Computed values

trigonal Co1 Cu5 Sn6 [P-3m1] (-1% uniaxial deformation along [1-100]) was studied in PBE, where its unit-cell edge length a equals 4.109 Å, its unit-cell edge length c equals 15.35 Å, its mass density equals 7.996 g/cm3, its average nearest-neighbor distance equals 2.613 Å, its minimum first-shell coordination distance d_min of Co equals 2.519 Å and its longest Co–neighbour distance in the first coordination sphere equals 2.643 Å. Within PBEsol, cubic Ni1 Pt1 Si1 [F-43m] is found to have a unit-cell edge length a of 5.478 Å, a mass density of 11.39 g/cm3, an average nearest-neighbor distance of 2.372 Å, a minimum first-shell coordination distance d_min of Si of 2.372 Å and a longest Si–neighbour distance in the first coordination sphere of 2.372 Å. In the lab, SnSe2 (P-3m1) shows a = 3.83 Å (CdI2-type layered, single crystal, HRTEM) and a density of 6.01 g/cm³ (trigonal). Within PBE+D3(BJ), 1T-SnSe2 [P-3m1] is found to have a unit-cell edge length a of 3.841 Å, a unit-cell edge length c of 6.006 Å, a mass density of 5.987 g/cm3 and an average nearest-neighbor distance of 2.731 Å. monoclinic Pt1 S2 Se2 W1 [C2/m] was studied in r2SCAN+rVV10, where its unit-cell edge length a equals 12.57 Å, its b-axis length equals 3.484 Å, its unit-cell edge length c equals 6.316 Å, its mass density equals 8.068 g/cm3, its average nearest-neighbor distance equals 2.441 Å and its conventional unit-cell parameter β equals 116.5 degrees. Measurements on Na4 O5 Te1 (P-1) find a = 5.563, b = 5.714, c = 8.462 Å (on the paper's own axes). triclinic Na4 O5 Te1 [P-1] (+1.2% (001) biaxial strain) was studied in PBEsol, where its unit-cell edge length a equals 5.774 Å, its b-axis length equals 5.807 Å, its unit-cell edge length c equals 8.507 Å, its mass density equals 3.955 g/cm3, its average nearest-neighbor distance equals 2.103 Å and its minimum first-shell coordination distance d_min of O equals 1.913 Å. Within PBEsol, orthorhombic Ta1 Ti1 [Cmmm] (+3% (001) biaxial strain) is found to have a unit-cell edge length a of 3.325 Å, a b-axis length of 4.729 Å, a unit-cell edge length c of 4.416 Å, a mass density of 10.94 g/cm3, an average nearest-neighbor distance of 2.764 Å and a minimum first-shell coordination distance d_min of Ti of 2.764 Å. Experimentally, unstrained K2NaAlF6 (cubic Fm3m elpasolite, Fm-3m) has a = 8.119 Å (X-ray diffraction). Experimentally, unstrained K2NaAlF6 (elpasolite, Fm-3m) has a density of 2.99 g/cm³ (measured specific gravity). elpasolite (dipotassium sodium aluminum hexafluoride) (-0.75% (111) biaxial strain) was studied in PBEsol, where its unit-cell edge length a equals 8.095 Å, its mass density equals 3.032 g/cm3, its average nearest-neighbor distance equals 2.066 Å, its minimum first-shell coordination distance d_min of F equals 1.817 Å, its longest F–neighbour distance in the first coordination sphere equals 1.817 Å and its strain component in the direction normal to (111) equals 0.555 %. triclinic Ba2 Ni1 O9 Se3 [P-1] was studied in PBE+U, where its unit-cell edge length a equals 7.553 Å, its b-axis length equals 7.924 Å and its unit-cell edge length c equals 9.234 Å. cubic Ag2 Au1 In1 [Fm-3m] was studied in PBE, where its unit-cell edge length a equals 6.727 Å, its mass density equals 11.51 g/cm3, its average nearest-neighbor distance equals 2.913 Å, its minimum first-shell coordination distance d_min of Ag equals 2.913 Å and its longest Ag–neighbour distance in the first coordination sphere equals 2.913 Å. Cu2InGaO4 [P-3m1] (-2.4% biaxial strain in the (0001) plane) was studied in PBEsol, where its unit-cell edge length a equals 3.062 Å, its unit-cell edge length c equals 11.69 Å, its mass density equals 6.569 g/cm3, its average nearest-neighbor distance equals 1.897 Å, its minimum first-shell coordination distance d_min of In equals 2.132 Å and its longest In–neighbour distance in the first coordination sphere equals 2.132 Å. SrIn2Ta2O9 [I4/mmm] (at 4 GPa) was studied in r²SCAN, where its unit-cell edge length a equals 3.935 Å, its unit-cell edge length c equals 23.00 Å, its mass density equals 7.673 g/cm3, its average nearest-neighbor distance equals 2.048 Å and its mean bond length between the In site and its 4 nearest neighbours equals 2.123 Å. As measured, H4FeO2Cl2 (C2/m) has a = 7.352, b = 8.561, c = 3.637 Å (298 K, X-ray powder diffraction, on the paper's own axes). As measured, unstrained H4FeO2Cl2 (C2/m) has a density of 2.35 g/cm³. rokühnite (H4FeO2Cl2) (+1% (010) biaxial strain) was studied in PBEsol, where its unit-cell edge length a equals 7.572 Å, its b-axis length equals 8.312 Å, its unit-cell edge length c equals 3.488 Å, its mass density equals 2.500 g/cm3, its average nearest-neighbor distance equals 1.360 Å and its minimum first-shell coordination distance d_min of Cl equals 2.135 Å.